Task: estimate the GGA-PBEsol result for MgSiAs2 (No. 33).
Answer: effective mass of electrons 0.37 m_0

Q: What does PET-OMAD-S (machine-learned potential) give for the cadmium mercury telluride CdHgTe2 (No. 156)?
A: The V/N is 34.4 Å3/atom.

Q: What does PET-OMat-S+D3(BJ) (machine-learned potential) give for GeSi2O6 (No. 21) (-1% biaxial strain in the (001) plane)?
A: The energy relative to the unstrained structure is 0.997 meV/atom and the mean in-plane stress (negative in compression) is -1.102 GPa.

Task: estimate the LDA+SOC result for SnCdO2 (P4mm).
Answer: V/N 16.0 Å3/atom

Task: estimate the PET-OMat-S (machine-learned potential) result for RhCuSbAs (No. 156).
Answer: minimum optical phonon frequency ω_min at the Γ point (imaginary modes negative) 84.70 cm^-1

Task: estimate the GGA-PBE result for intermetallic In3NiSn (No. 8).
Answer: V/N 23.6 Å3/atom

Q: What does GGA-PBE give for the magnesium zinc tin oxide MgZnSn2O6 (No. 146)?
A: The direction-averaged hole mass m_h (harmonic mean) is 2.036 m_0.

Task: estimate the rigid-ion Morse (force field) result for SnGe3O8 (No. 47).
Answer: V/N 10.0 Å3/atom

Task: estimate the GGA-PBEsol result for In7AlP7As (Pm) (+1.5% biaxial strain in the (001) plane, other dimensions held).
Answer: calculated bandgap energy 0.46 eV

Task: estimate the rev-vdW-DF2 result for the niobium tungsten molybdenum sulfide NbW2MoS8 (No. 156) (at 4 GPa) (remark: doubtful).
Answer: D(E) averaged from about 0.4 eV below to about 0.4 eV above E_F 0.184 states/eV per atom

In the lab, BiSb3Te6 (alloy, R-3m) shows a band gap of 0.17 eV (FTIR absorption edge).
Task: estimate the PBE+D3(BJ) result for BiSb3Te6 (No. 160) (remark: doubtful: the gap is so narrow that the bands may be crossed or inverted).
Answer: calculated minimum direct band gap 0.017 eV

Q: What does PET-OMat-S (machine-learned potential) give for the sodium yttrium iron oxide NaY2FeO6 (No. 148) (+3% uniaxial strain along [0001], other dimensions held)?
A: The energy relative to the unstrained structure is 4.189 meV/atom and the axial stress under uniaxial loading (tensile positive) is 3.522 GPa.

Task: estimate the PW91 result for Ti3NiSi4 (Pm).
Answer: D(E) averaged from about 0.2 eV below to about 0.2 eV above E_F 0.488 states/eV per atom

Q: What does vdW-DF-cx give for WSeTe (P-6m2) (+1% biaxial strain in the (0001) plane) (remark: doubtful)?
A: The direction-averaged hole mass m_h (harmonic mean) is 0.598 m_0.

Q: What does r2SCAN meta-GGA give for the magnesium zinc oxide MgZnO2 (No. 12)?
A: The Zn-site bond length averaged over the 6 nearest neighbours is 2.141 angstrom.

Task: estimate the PBE+D3(BJ) result for the chromium vanadium sulfide CrVS4 (No. 10) (-1% biaxial strain in the (001) plane).
Answer: lattice parameter along the a axis 5.365 angstrom, lattice constant b 3.166 angstrom, unit-cell edge length c 5.632 angstrom, density 4.013 g/cm³, average nearest-neighbor distance 2.311 angstrom and minimum first-shell coordination distance d_min of V 2.315 angstrom

Task: estimate the HSE06@PBE result for BaPSe3 (No. 14) (-0.8% uniaxial strain along [001]).
Answer: calculated minimum direct band gap 3.054 eV

Measurements on unstrained BaRuO3 (3C cubic perovskite, Pm-3m) find a saturation moment per atom of 0.16 μB.
Q: What does GGA-PBE give for cubic BaRuO3 (+0.75% shear strain between [110] and [001])?
A: The magnetic moment per atom is 0.42 μ_B/atom.

Q: What does GGA-PBE give for intermetallic TaW (No. 65)?
A: The E_f is -0.06 eV per atom.

Task: estimate the r2SCAN meta-GGA result for LiMnGeO4 (No. 11).
Answer: magnetic moment per atom 0.00 μ_B/atom

Task: estimate the GGA-PBEsol result for a sheet of copper bromide CuBr.
Answer: lattice parameter along the a axis 3.853 angstrom, average nearest-neighbor distance 2.442 angstrom and thickness between the outermost atoms 3.566 angstrom

Task: estimate the GGA-PBE result for the zirconium molybdenum nitride ZrMoN2 (No. 164).
Answer: V/N 11.1 Å3/atom

Q: What does MACE-MPA-0+D3(BJ) (machine-learned potential) give for B20 RuGe (+1.5% biaxial strain in the (001) plane) (remark: without LO-TO splitting)?
A: The highest phonon wavenumber at q = 0 (without LO–TO splitting) is 287 cm^-1.

Q: What does GGA-PBEsol give for Sc3Al2InN6 (C2/m) (remark: without LO-TO splitting)?
A: The highest phonon wavenumber at q = 0 (without LO–TO splitting) is 634 cm^-1.